LaCuSi in P-6m2 by r²SCAN => volume 21.4 Å3/atom [measured: LaCuSi (P63/mmc): volume 21.41 Å³/atom (diffraction)]
trigonal GeSi5C5Sn in P3m1, No. 156, at a pressure of 10 GPa by r²SCAN => volume 12.0 Å3/atom
tetragonal Hf3RuIn2 in P4/mmm, No. 123 by vdW-DF2 => volume 21.9 Å3/atom
orthorhombic CaO in Cmcm, No. 63 by SCAN => volume 14.9 Å3/atom [measured: CaO (Fm-3m): volume 13.95 Å³/atom (298 K, diffraction)]
monoclinic MgLaNi2Ga2 in C2/m, No. 12 by PET-OMat-S (machine-learned potential) => volume 18.3 Å3/atom
orthorhombic Y4AsBiSb2 in Cmmm, No. 65, biaxially strained by -1.2% in the (001) plane by optB88-vdW => volume 28.7 Å3/atom
TaWN2 in Pmn21 by GGA-PBEsol => volume 12.2 Å3/atom
GeSi5C2 in Pmm2, +3.6% uniaxial strain along [100] by AM05 => volume 14.9 Å3/atom